compound, space group, case, theory, result, measured
GaS, P-3c1, -, rev-vdW-DF2, atomic volume 22.7 Å³ per atom, GaS (P63/mmc): volume 21.57 Å³/atom (diffraction)
Rb7Er6IrS14, R-3, -, DFT (r2SCAN), atomic volume 25.9 Å³ per atom, -
InTi4N5, R-3m, neutral vacancy on the indium sublattice (VIn), DFT (r2SCAN), change in net spin moment caused by a single vacancy 0.00 μB, -
CaGd7Al7SiO24, P1, hydrogen interstitial (H(i)), DFT (r2SCAN), E_bind (single H interstitial) -3.58 eV; relaxation volume of one H interstitial 3.4 Å3; difference in total cell magnetic moment (with minus without one interstitial H atom) 1 μB, -